Q: What does DFT-PBE give for PtK2C2 (P-3m1, No. 164) ([11-20]–[1-100] shear strain: +1.8%) (remark: without LO-TO splitting)?
A: The top optical phonon is 1782 cm-1.
Experimentally, unstrained PtK2C2 (P-3m1) has a highest zone-centre phonon of 1840 cm⁻¹ (powder, Raman).

Task: estimate the MACE-MPA-0 (machine-learned potential) result for CaF2-type NiSi2 (uniaxial strain ε = -2.4% along [001]).
Answer: energy relative to the unstrained cell 2.841 meV/atom and uniaxial stress, positive in tension -2.774 GPa

Q: What does DFT-PBEsol give for tetragonal TiSrO3 (I4/mcm, No. 140) (uniaxial strain ε = +3% along [001])?
A: The energy relative to the unstrained cell is 7.990 meV/atom and the uniaxial stress, positive in tension is 7.160 GPa.

Task: estimate the DFT (LDA) result for Al5CuCo (Cm, No. 8) (uniaxial strain ε = +2.4% along [010]).
Answer: volume 13.8 Å³/atom

Task: estimate the MACE-MPA-0 (machine-learned potential) result for ZnReTaHf (F-43m, No. 216) (remark: without LO-TO splitting).
Answer: top optical phonon 157 cm-1

Task: estimate the DFT-PBEsol result for Cu8O2SeS (F-43m, No. 216) ((001)-plane biaxial strain: -2%).
Answer: calculated band gap 0.98 eV

Q: What does PET-OMat-S (machine-learned potential) give for Ni2PtCo3Fe2 (Pmmm, No. 47)?
A: The energy of formation is -0.09 eV/atom.

Q: What does Stillinger-Weber (force field) give for Zn5SSe2Te2 (Imm2, No. 44) (uniaxial strain ε = -0.8% along [100])?
A: The volume is 24.5 Å³/atom.

Task: estimate the PBEsol+SOC result for Y2RuLi (Fm-3m, No. 225).
Answer: volume 20.2 Å³/atom

Q: What does DFT-PBE give for ZnHg2Te3 (I-4m2, No. 119) (remark: doubtful)?
A: The elastic constant C44 is 21.18 GPa, the Poisson's ratio (Hill average) is 0.332, the longitudinal speed of sound in a polycrystal is 2.897 km/s, the transverse speed of sound in a polycrystal is 1.453 km/s and the elastic Debye temperature is 148.9 K.

Task: estimate the PET-MAD-S 1.6 (machine-learned potential) result for InRbCs2F6 (Fm-3m, No. 225).
Answer: volume 21.1 Å³/atom

Q: What does DFT-PBEsol give for Sn2HfSiO8 (Cmm2, No. 35)?
A: The calculated band gap is 1.98 eV.

Q: What does DFT-PBE give for AlIn3O6 (R3, No. 146) ([1-100]–[0001] shear strain: +3.6%) (remark: doubtful)?
A: The hole mass (harmonic mean over directions) is 2.631 m_e.

Q: What does DFT-PBEsol give for WTa3C2 (P3m1, No. 156)?
A: The calculated band gap is 0.00 eV.

Q: What does DFT-PBEsol give for a 2D slab of VS2?
A: The net moment is 0.24 μB/atom.

Q: What does RPBE give for NiAs-type NiS?
A: The lowest optical phonon at the zone centre (negative if imaginary) is 84.94 cm⁻¹.

Task: estimate the DFT-PBEsol result for Cd7Ge (P4/mmm, No. 123).
Answer: volume 20.9 Å³/atom

Q: What does DFT-PBEsol give for Al2InSc3N6 (P3m1, No. 156) (at p = 8 GPa)?
A: The volume is 10.1 Å³/atom.

Q: What does MACE-MPA-0 (machine-learned potential) give for VNbW2S8 (Pmm2, No. 25) (remark: doubtful: it includes the strain energy of another functional's geometry)?
A: The energy of formation is -0.84 eV/atom.

Q: What does DFT-PBEsol give for AlB2-type WB2?
A: The lowest optical phonon at the zone centre (negative if imaginary) is 218.0 cm⁻¹.

Task: estimate the DFT-PBE result for SnCd2S2Se (P3m1, No. 156).
Answer: density 4.725 g/cm³, mean distance to the nearest neighbour 2.656 Å, lattice constant a 4.582 Å, lattice constant c 9.405 Å and mean distance from the Sn site to its 4 nearest neighbours 2.647 Å

Q: What does RPBE give for VTaC2 (P-6m2, No. 187) (remark: doubtful)?
A: The mean Fermi velocity is 3.459 10⁵ m/s.

Q: What does DFT (r2SCAN) give for CdZnTe2 (P-4m2, No. 115) (at p = 1.5 GPa)?
A: The volume is 30.8 Å³/atom.

Task: estimate the SevenNet-l3i5 (machine-learned potential) result for ZnCdCu2O4 (P4/mmm, No. 123).
Answer: shear modulus (Hill average) 47.64 GPa, Young's modulus (Hill average) 130.0 GPa, elastic constant C11 198.9 GPa, elastic constant C12 140.8 GPa, elastic constant C13 130.8 GPa and elastic constant C33 233.2 GPa